Formula & Space group & Theory & Unit-cell parameter a [Å] & Lattice parameter c [Å] & experimental value \\
\hline
Zr2Ag & I4/mmm & vdW-DF-cx & 3.218 & 11.964 & a = 3.246, c = 12.004 Å (diffraction) \\